First-principles data

| crystal | symmetry | system | theory | remark | result | lab value |
|---|---|---|---|---|---|---|
| Zn<sub>3</sub>N<sub>2</sub> | C2/m | - | PET-MAD-S 1.6 (machine-learned potential) | without LO-TO splitting | highest-frequency Γ mode without LO–TO splitting 595 1/cm | - |
| NaH | P6<sub>3</sub>/mmc | - | SevenNet-l3i5 (machine-learned potential) | - | atomic volume 14.1 Å3/atom | NaH (Fm-3m): volume = 14.53 Å³/atom (diffraction) |
| Ta<sub>2</sub>ZrSi<sub>2</sub>C<sub>5</sub> | P3m1 | - | PET-MAD-S 1.6 (machine-learned potential) | - | arithmetic mean of the Voigt and Reuss shear moduli 66.10 GPa; VRH Young's modulus 178.2 GPa; elastic constant C<sub>11</sub> 342.5 GPa; elastic constant C<sub>12</sub> 107.5 GPa; elastic constant C<sub>13</sub> 118.0 GPa; elastic constant C<sub>33</sub> 388.7 GPa | - |
| BaTeSe<sub>2</sub> | P4mm | +2% biaxial strain in the (001) plane, other dimensions held | WC | - | energy difference ΔE with respect to the unstrained lattice 11.29 meV per atom; average in-plane stress (tensile positive) 2.735 GPa | - |
| TiPtS<sub>3</sub>Se | P3m1 | -1.6% biaxial strain in the (0001) plane | HSE06+D3(BJ) | - | theoretical energy band gap 0.63 eV | - |
| Li3VSe2Te2 | Cmm2 | - | GAM | - | theoretical direct gap E<sub>g</sub>,dir 1.211 eV | - |
| Cd<sub>2</sub>HfSnO<sub>6</sub> | R3 | -3% biaxial strain in the (0001) plane | DFT (PBEsol) | - | atomic volume 12.2 Å3/atom | - |
| VGaF<sub>6</sub> | R-3 | - | DFT (PBEsol) | - | total magnetic moment per atom 0.25 μ_B/atom | - |
| Sr<sub>3</sub>YAl<sub>8</sub> | P3m1 | - | DFT (r2SCAN) | - | ab-plane electron-phonon resistivity at 300 K 30.81 μΩ-cm; 300 K lattice-scattering resistivity along c 30.63 μΩ-cm; λ<sub>ep</sub> 0.442; electronic mean free path ℓ at 300 K 6.050 nm | - |
| BaNiSn<sub>3</sub> | I4mm | - | PET-OMat-S (machine-learned potential) | - | frequency of the lowest Γ-point optical mode (negative values denote imaginary frequencies) 71.88 1/cm | - |
| TiMo<sub>3</sub>S<sub>5</sub>Te<sub>3</sub> | P3m1 | - | rVV10 | - | frequency of the lowest Γ-point optical mode (negative values denote imaginary frequencies) 16.03 1/cm | - |
| NbNi<sub>2</sub>Zn<sub>3</sub> | P4/mmm | - | PET-OMat-S (machine-learned potential) | - | arithmetic mean of the Voigt and Reuss shear moduli 43.21 GPa; VRH Young's modulus 117.9 GPa; elastic constant C<sub>11</sub> 177.9 GPa; elastic constant C<sub>12</sub> 121.2 GPa; elastic constant C<sub>13</sub> 139.8 GPa; elastic constant C<sub>33</sub> 148.2 GPa | - |